Computed values

the fluorite-type CoSi2 (111) surface [No. 225] (thickness t = 12.4 Å) was studied in PBE, where its work function Φ equals 5.02 eV. In experiments on CoSi2 (Fm-3m), the work function is 4.4 eV.
the PbTi3 (0001) surface [No. 194] (thickness t = 7.1 Å) was studied in PBE, where its work function Φ equals 4.23 eV.
HfSiO4 [No. 3] was studied in PBEsol, where its ΔHf equals -3.03 eV/atom. Experiment gives HfSiO4 (I41/amd) a formation enthalpy of -2050 kJ/mol (powder, 298 K, drop solution calorimetry).
A neutral Cu_i center in HfBa2O4 [No. 139] (35-atom supercell, referenced to the pure elements) was studied in MACE-MPA-0 (machine-learned potential), where its formation enthalpy equals 3.00 eV.
the ZnBeO2 (110) surface [No. 122] (thickness t = 6.1 Å) was studied in PBE, where its valence band maximum below the vacuum level equals 6.24 eV.
Within PBEsol, an In_Cd center in hexagonal CdCsBr3 (site fraction 1/6) is found to have a unit-cell parameter a of 7.632 angstrom, a c-axis length of 6.755 angstrom, an avg. dopant–NN distance (6 neighbors) of 2.875 angstrom and a change in average atomic volume of 1.116 %.
Within r²SCAN, a neutral Nb_Ti center (site 2 of 2) in NbTaTi2C4 [No. 160] (32-atom supercell, referenced to the pure elements) is found to have a formation enthalpy of 0.67 eV.
Within optB88-vdW, the Ga3As2Sb (100) surface [No. 44] (thickness t = 4.1 Å) is found to have a valence band maximum below the vacuum level of 5.04 eV.